Simulation summary

formula  symmetry  case  functional  remark  result  measured
SrNiIn  No. 62  -  r²SCAN  -  density of states within about 0.4 eV of the Fermi level 0.642 states/eV per atom  -
HfGeO4  No. 115  -  LDA  -  calculated band gap 1.15 eV  -
MgCdHgSe3  No. 20  -  HSE06  -  calculated band gap 1.50 eV  -
CoCuO4  I41md  at 8 GPa  PBEsol  -  density of states within about 0.4 eV of the Fermi level 0.674 states/eV per atom; spin polarisation near the Fermi level -17.09 %; largest spin moment on one atom 0.868 μB  -
trirutile ZnTa2O6  -  -  MACE-MPA-0 (machine-learned potential)  -  bulk modulus 182 GPa  -
Co3Pt7  C2/m  -  MACE-MPA-0 (machine-learned potential)  -  shear modulus (Hill average) 97.34 GPa; Young's modulus (Hill average) 258.6 GPa; Poisson's ratio (Hill average) 0.328; longitudinal speed of sound in a polycrystal 4.637 km/s; transverse speed of sound in a polycrystal 2.346 km/s; elastic Debye temperature 321.2 K  -
Nb3W5  Im-3m  -3.6% biaxial strain in the (001) plane, other dimensions held  HSE06  -  density of states within about 0.2 eV of the Fermi level 0.358 states/eV per atom; energy relative to the unstrained cell 90.15 meV/atom; mean in-plane stress, positive in tension -27.06 GPa  -
L1₂-ordered Pt3Ag  -  +2.25% strain along the [111] axis, no transverse cell relaxation  r²SCAN  -  mean distance to the nearest neighbour 2.809 Å; shortest distance from Ag to its first shell of neighbours 2.809 Å; longest distance from Ag to its first shell of neighbours 2.851 Å  -
Ti8InC4  No. 87  -  mBEEF  doubtful: it includes the strain energy of another functional's geometry  formation energy -0.74 eV/atom  -
Mg4IrAuIn2  No. 187  -  PBEsol  without LO-TO splitting  highest zone-center phonon 298 cm-1  -
Nb5Ta4Co  No. 123  same cell size and shape as Nb5Mo4Co  r²SCAN  -  density of states within about 0.2 eV of the Fermi level 1.110 states/eV per atom  -
HfTa2N  No. 129  -  PET-OMAD-S (machine-learned potential)  -  lowest optical phonon at the zone centre (negative if imaginary) 69.73 cm⁻¹  -
KRb3Li4Te4  No. 107  under biaxial strain of -0.5% in the (001) plane  N12  -  electron effective mass 0.23 m_e  -
Ta2MoWCo8  No. 115  -  SevenNet-0 (machine-learned potential)  -  shear modulus (Hill average) 63.87 GPa; Young's modulus (Hill average) 175.3 GPa; elastic constant C11 322.4 GPa; elastic constant C12 169.3 GPa; elastic constant C13 196.2 GPa; elastic constant C33 294.2 GPa  -
Mn8Co10NiPd  No. 139  -  MACE-MPA-0 (machine-learned potential)  -  volume 11.9 Å³/atom  -
Ge3Si3N8  R3  -  PET-OMat-S (machine-learned potential)  -  volume 10.7 Å³/atom  -
RbMnTe2  I-4m2  -  HSE06  -  density of states within about 0.2 eV of the Fermi level 0.230 states/eV per atom; spin polarisation near the Fermi level 100 %; largest spin moment on one atom 4.283 μB  -
AgAu5Sn4Sb4  No. 2  -  r²SCAN  -  lattice constant a 6.829 Å; lattice constant b 6.838 Å; lattice constant c 8.512 Å; density 9.941 g/cm³; mean distance to the nearest neighbour 2.760 Å; shortest distance from Sb to its first shell of neighbours 2.714 Å  -
MgB2Se4  No. 87  same cell size and shape as MgB2S4  PBEsol  -  shear modulus (Hill average) 30.04 GPa; Young's modulus (Hill average) 79.93 GPa; elastic constant C11 106.2 GPa; elastic constant C12 69.04 GPa; elastic constant C13 45.11 GPa  -
TaSn3Se8  No. 164  -  LDA  doubtful: it includes the strain energy of another functional's geometry  formation energy -0.43 eV/atom  -
Cd3ZnSSe3  No. 156  +1.5% strain along the [1-100] axis, no transverse cell relaxation  HSE06  -  calculated band gap 1.53 eV  -
Sr2Pd2Al  Fdd2  -  PBEsol  -  volume 24.0 Å³/atom  volume = 24.52 Å³/atom (293 K, diffraction)
Ba2Pt4Sn3Bi  P-4m2  -  HSE06  -  density of states within about 0.2 eV of the Fermi level 0.452 states/eV per atom  -
K2ZnSnSe4  I-42m  on the lattice of Tl2ZnSnSe4  PBEsol  -  elastic constant C33 76.24 GPa; elastic constant C44 12.53 GPa; Poisson's ratio (Hill average) 0.256; longitudinal speed of sound in a polycrystal 3.197 km/s; transverse speed of sound in a polycrystal 1.830 km/s; elastic Debye temperature 204.1 K  -
AgRhGeS4  Imma  -  WC  -  hole mass (harmonic mean over directions) 0.603 m_e  -
CaVSe3  No. 62  -  r²SCAN  -  magnetic moment 0.20 μB/atom  -
Ca4TiN4  No. 2  under uniaxial strain of -2% in the [001] direction  PBEsol  -  hole mass (harmonic mean over directions) 1.356 m_e; energy relative to the unstrained cell 1.605 meV/atom; uniaxial stress, positive in tension -1.521 GPa  -
InGaAsSb  P4/mmm  -  r²SCAN  -  lattice constant a 4.025 Å; lattice constant c 5.838 Å; density 6.694 g/cm³; mean distance to the nearest neighbour 2.846 Å  -
Ga2AlP2As  No. 139  -  HSE06  -  density of states within about 0.2 eV of the Fermi level 0.355 states/eV per atom  -
TaTiRu2  No. 123  -  TM  -  density of states within about 0.2 eV of the Fermi level 0.960 states/eV per atom; mean Fermi velocity 3.225 10⁵ m/s  -
C7H7ClO4  No. 2  under biaxial strain of +4.5% in the (010) plane  HSE06+D3  -  volume 10.8 Å³/atom  unstrained C7H7ClO4 (P-1): volume = 10.36 Å³/atom (120 K, diffraction)
AuZn2Ag  P4/mmm  -  PBEsol  -  formation energy -0.15 eV/atom  -